RbScAs2O7 (P21/c): theory against experiment

### Volume
| source | value | notes |
|---|---|---|
| r2SCAN | 16.05 Å³/atom | calculated |
| lab | 15.93 Å³/atom | 293 K, diffraction |